DFT results

alpha-LiFeO2-type LiInO2, (001) plane strained biaxially by -1.2% | WC | computed band gap: 1.64 eV [experimental value: LiInO2 (I41/amd): optical gap 4.0 eV (from a Tauc plot, at an unstated temperature, by diffuse reflectance, on a powder)]
AgCu3O2 in R-3m, rhombohedral, at 4 GPa | B3LYP | computed smallest direct gap: 2.359 eV
γ-Si3N4 in Fd-3m, cubic | AM05 | energy relative to the P63/m structure: 25.57 meV/atom
Ge in Ia-3, cubic | SCAN | density of states within about 0.2 eV of the Fermi level: 0.151 states/eV per atom
Sc2InAlN4 in P4/mmm, on the lattice of Sc2GaAlN4 | GGA-PBEsol | shear modulus (Hill average): 171.6 GPa | Young's modulus (Hill average): 426.7 GPa | elastic constant C11: 533.7 GPa | elastic constant C12: 162.1 GPa | elastic constant C13: 155.8 GPa
ZnIn2SnO6 in P-6m2, hexagonal, at 5 GPa | HSE | computed band gap: 0.28 eV
PbAs2O6 in P-31m, on the lattice of HgAs2O6 | PET-OMat-S (machine-learned potential) (remark: without LO-TO splitting) | highest zone-center phonon frequency: 750 cm⁻¹
LaNi2Zn in P63/mmc, hexagonal, (0001) plane strained biaxially by +2.4% | MACE-MPA-0 (machine-learned potential) | energy relative to the unstrained cell: 8.326 meV/atom | mean in-plane stress, positive in tension: 3.172 GPa
Ta2O5 in Cmmm, orthorhombic, uniaxial strain ε = +2% along [010] | GGA-PBEsol | energy relative to the unstrained cell: 4.739 meV/atom | uniaxial stress, positive in tension: 5.394 GPa
Pd3Ga2AlI2 in I-4m2, tetragonal | PBE+D3(BJ) | computed band gap: 0.00 eV
WRu2Co3 in P3m1, trigonal | MACE-MPA-0 (machine-learned potential) | formation energy: 0.17 eV per atom
Ga2B2AsPSb2 in Pm, monoclinic | PET-OMat-S+D3(BJ) (machine-learned potential) | volume: 19.7 Å³ per atom
Al2Ge2O5 in P-3m1, trigonal | rVV10 | formation energy: -1.92 eV per atom
Ba2NbZrO6 in P4/mmm, tetragonal | MACE-MPA-0 (machine-learned potential) | formation energy: -3.13 eV per atom
Sc4SSeTe4 in C2/m, monoclinic | PBE+D3(BJ) | mean distance from the Sc site to its 6 nearest neighbours: 2.785 Å
Li2CdZnP2 in R3m, rhombohedral, uniaxial strain ε = -3% along [1-100] | PET-OMat-S (machine-learned potential) | volume: 17.2 Å³ per atom
InNaO in P4/mmm, tetragonal, (001) plane strained biaxially by +0.75% | GGA-PBE | computed band gap: 0.00 eV
ordered Si0.625Ge0.375 in P-43m, cubic | r²SCAN | volume: 21.0 Å³ per atom
rocksalt GaN in Fm-3m, cubic | HSE06+D3(BJ) | computed band gap: 1.63 eV [experimental value: GaN (2H, P63mc): band gap 3.39 eV (300 K)]
Sn5C3 in Cm, monoclinic | optB88-vdW | density of states within about 0.2 eV of the Fermi level: 0.234 states/eV per atom
Hf2Ti3N5 in I4/mmm, +2.25% uniaxial strain along [100] | PET-MAD-S 1.6 (machine-learned potential) | energy relative to the unstrained cell: 5.132 meV/atom | uniaxial stress, positive in tension: 6.905 GPa
NbCrAlC in P-6m2, hexagonal, +2.4% biaxial (11-20) strain at constant perpendicular cell length | GGA-PBEsol | density of states within about 0.2 eV of the Fermi level: 0.710 states/eV per atom | energy relative to the unstrained cell: 18.97 meV/atom | mean in-plane stress, positive in tension: 9.683 GPa
Si3As3N in P63/m, hexagonal, +3% biaxial (0001) strain at constant perpendicular cell length | mBJ | computed smallest direct gap: 1.080 eV
NiAuSn8 in C222, orthorhombic, +3% biaxial (001) strain at constant perpendicular cell length | GGA-PBEsol | computed band gap: 0.00 eV
CdS in F-43m, on the lattice of CdSe | PBE0 | computed band gap: 2.28 eV [experimental value: unstrained CdS (sphalerite, F-43m): band gap 2.4 eV]
beta-tin-type InSb in I-4m2, +1% biaxial strain in the (001) plane | PET-OMAD-S (machine-learned potential) | volume: 27.1 Å³ per atom [experimental value: unstrained InSb (F-43m): volume 34.12 Å³/atom (diffraction)]
Ge7Si in P3m1, +1% biaxial strain in the (0001) plane | GGA-PBEsol (remark: without LO-TO splitting) | highest zone-center phonon frequency: 382 cm⁻¹
AuPb4 in Ccce, started as Ccce | GGA-PBEsol | lattice constant a: 6.902 Å | lattice constant b: 12.07 Å | lattice constant c: 6.775 Å | density: 12.07 g/cm³ | mean distance to the nearest neighbour: 2.936 Å | shortest distance from Au to another atom: 2.936 Å
Cs2SnCl6 in Fm-3m, cubic, at 1 GPa | GLLB-SC (remark: doubtful) | hole mass (harmonic mean over directions): 1.712 m_e
GaAl5N6 in P3m1, trigonal | GW (G0W0@PBE) | computed smallest direct gap: 4.985 eV
PtCu in Pm-3m, cubic | MEAM (force field) | volume: 12.9 Å³ per atom
fluorite CdF2 in Fm-3m, cubic | r²SCAN | volume: 13.1 Å³ per atom [experimental value: volume 13.03 Å³/atom (diffraction)]